Computed values

Crystal & Symmetry & Functional & Result & experiment \\
\hline
rhombohedral In₇Mg₂Sr₃ & No. 166 & r²SCAN & average volume of strontium atoms by Bader partitioning 22.4 Å³; average volume of magnesium atoms by Bader partitioning 9.4 Å³; average volume of indium atoms by Bader partitioning 35.5 Å³ & - \\
orthorhombic VHoB₄ & No. 55 & r²SCAN & vanadium electric field gradient (Vzz) 5.61 ×10²¹ V/m²; asymmetry parameter η of the V EFG tensor 0.88; unsigned quadrupole coupling constant (QCC) of V 7.06 MHz; position of the highest-frequency peak in the vanadium NQR spectrum 1.39 MHz & - \\
monoclinic SrGeVO₅ & No. 15 & r2SCAN+U shifted to the HSE06 gap & RI (long-wavelength limit) 2.04; electronic contribution to the dielectric constant 4.16; refractive index at a wavelength of 589 nm 2.13; optical birefringence (λ → ∞) 0.299; birefringence Δn at 589 nm 0.392; direct absorption onset at α = 1 μm⁻¹ 2.67 eV & - \\
orthorhombic MgBa₂AsP & No. 36 & r2SCAN+rVV10 & bulk modulus B 40 GPa & - \\
CsScPo2 & P63/mmc & r2SCAN+rVV10 & conduction-band effective mass 0.63 m0 & - \\
triclinic RbSbClF₃ & No. 2 & r²SCAN & E_hull 0.0 meV atom⁻¹; cohesive energy of the solid 3.65 eV/atom; theoretical density 3.85 g/cm^3; formation energy per atom including spin-orbit coupling -2.436 eV/atom & - \\
monoclinic CdSiO₃ & No. 15 & HSE06 & computed band-gap energy 4.45 eV & CdSiO3 (P21/c): band gap = 5.1 eV (powder, 10 K, synchrotron UV-VUV luminescence excitation edge) \\
monoclinic Sn₃Cu₅Ca₄ & No. 8 & r²SCAN & N(EF) 0.30 per eV per atom & - \\
La8Rh3Au3N & R-3m & r²SCAN & shear modulus of elasticity 19.6 GPa; Young's modulus E 53.0 GPa; Poisson ratio 0.35; theoretical density 7.85 g/cm^3; B 60.2 GPa; A^U 0.30 & - \\
monoclinic Al₃InAu₂Ca₂ & No. 8 & r²SCAN & colour parameter L* 78; colour parameter a* 2; colour coordinate b* -4; C* value in CIELAB color space 5 & - \\
monoclinic Ru₂CoLa₆ & No. 14 & r²SCAN & cobalt electric field gradient (Vzz) -6.41 ×10²¹ V/m²; asymmetry parameter η of the Co EFG tensor 0.87; unsigned quadrupole coupling constant (QCC) of Co 65.1 MHz; position of the highest-frequency peak in the cobalt NQR spectrum 12.8 MHz; ruthenium electric field gradient (Vzz) -9.08 ×10²¹ V/m²; asymmetry parameter η of the Ru EFG tensor 0.07 & - \\
monoclinic C₅H₈NO₄Tl & No. 4 & r2SCAN+rVV10 & ΔHf -0.61 eV/atom & - \\